Q: What does LDA give for Zr at the In position (site 1 of 2) in orthorhombic Y2Sc3In2N7 (#44) (1 in 4) (remark: doubtful: it includes the strain energy of another functional's geometry)?
A: The substitutional energy is -4.57 eV.

Q: What does r²SCAN give for hexagonal RbSrCO3F (#187)?
A: The calculated direct gap E_g,dir is 4.773 eV.

Task: estimate the GGA-PBEsol result for monoclinic GeTe (#8) (under -1.6% of biaxial strain in the (10-10) plane).
Answer: unit cell dimension a 7.220 Å, cell length b 4.090 Å and unit cell dimension c 4.272 Å

Task: estimate the rev-vdW-DF2 result for Cr at the Mo position in hexagonal TiMoS4 (#187) (1 in 4) (remark: doubtful).
Answer: unit cell dimension a 3.225 Å, unit cell dimension c 12.09 Å, ⟨d⟩ from the doped site to its 6 NNs 2.346 Å and ΔV/V (per-atom volumes) -1.172 %

Q: What does MACE-MPA-0 (machine-learned potential) give for trigonal Ag6AlIn5O12 (#162)?
A: The Hill shear modulus is 36.37 GPa, the modulus of elasticity (Hill average) is 98.09 GPa, the maximum zone-centre phonon frequency ω_max of the modelled cell is 583.3 cm^-1, the energy relative to the composition-weighted average of AgInO2 and AgAlO2 in their P63/mmc forms is 19.07 meV per atom, the ν (Hill average) is 0.348 and the longitudinal wave velocity of the polycrystalline aggregate is 4.809 km/s.

Q: What does LDA give for the (001) surface of rock-salt AgCl (Fm-3m) (11.2 Å film)?
A: The CBM depth below vacuum is 5.05 eV.
In the lab, AgCl (Fm-3m) shows an electron affinity of 3 eV.

Q: What does r2SCAN+D3(BJ) give for a two-dimensional structure of hexagonal InGaS2 (#186) (1 layer) (remark: doubtful)?
A: The CBM depth below vacuum is 4.43 eV.

Q: What does GGA-PBE give for a neutral lattice vacancy in hcp Ir (36-atom cell)?
A: The average outward breathing displacement of the defect's nearest neighbours is -0.043 Å and the largest atomic shift in the host crystal is 0.054 Å.

Task: estimate the GGA-PBEsol result for the (100) surface of orthorhombic Cu2GeTe3 (#44) (6.4 Å film).
Answer: work function Φ 5.06 eV

Task: estimate the GGA-PBEsol result for the (001) surface of tetragonal W2Mo (#139) (4.7 Å film).
Answer: density of electronic states g(E) within roughly 0.2 eV on either side of the Fermi level 1.960 states/eV per atom

Q: What does PET-MAD-S 1.6 (machine-learned potential) give for L12 YAl3?
A: The compression modulus is 69 GPa.

Q: What does GGA-PBEsol give for As substituting for Se in trigonal Se (P3221) (1 in 27)?
A: The unit cell dimension a is 4.016 Å, the unit cell dimension c is 5.124 Å, the ⟨d⟩ from the doped site to its 2 NNs is 2.508 Å and the ΔV/V (per-atom volumes) is -1.090 %.

Task: estimate the TPSS result for the (010) surface of orthorhombic LiSrSb (#62) (9.5 Å film).
Answer: IP 3.01 eV

Q: What does PBEsol+D3 give for Ge substituting for Al (site 1 of 3) in Al3B5N8 (Cm) (1 in 6) (remark: doubtful: it includes the strain energy of another functional's geometry)?
A: The substitutional energy is 3.85 eV.

Task: estimate the PBE+D3(BJ) result for a sheet of WMoS2Se2 (Cm) (1 layer).
Answer: heat of formation -0.71 eV atom⁻¹

Task: estimate the GGA-PBE result for the (11-20) surface of L11 AgSbTe2 (6.4 Å film).
Answer: work function Φ 4.60 eV

Task: estimate the HSE result for triclinic In2ScGaAl4O12 (#1) (remark: doubtful: it includes the strain energy of another functional's geometry).
Answer: energy relative to the composition-weighted average of InGaAl2O6 and InScAl2O6 in their Cm forms 8.829 meV per atom

Q: What does GGA-PBEsol give for Sn substituting for In (site 2 of 3) in a sheet of AlIn3Se4 (1 in 9)?
A: The CBM depth below vacuum is 4.47 eV.

Q: What does GGA-PBEsol give for the (110) surface of tetragonal BNbO4 (#141) (6.7 Å film)?
A: The IP is 7.86 eV.

Q: What does LDA give for the (110) surface of MoSi2-type Au2Al (#139) (4.7 Å film)?
A: The work function Φ is 5.13 eV.

Task: estimate the PBE+D3(BJ) result for orthorhombic WMoTe4 (#31).
Answer: heat of formation -0.16 eV atom⁻¹

Q: What does PET-OMAD-S (machine-learned potential) give for orthorhombic BiSeI (#62)?
A: The heat of formation is -0.50 eV atom⁻¹.
In experiments on BiSeI (Pnma), the formation enthalpy is -102.7 kJ/mol, or -0.3548 eV/atom (powder, 298 K, EMF of concentration cells).

Task: estimate the PBE+D3(BJ) result for a sheet of WSSe (R3m) (2 layers).
Answer: calculated direct gap E_g,dir 1.271 eV
As measured, WSSe (alloy, P63/mmc) has an optical gap of 1.77 eV (1 layer, micro-photoluminescence peak).

Task: estimate the GGA-PBE result for CoNi3Al4 (Fmmm).
Answer: density of electronic states g(E) within roughly 0.4 eV on either side of the Fermi level 0.528 states/eV per atom, near-E_F spin polarization -6.85 % and maximum atom-resolved spin moment 0.379 μB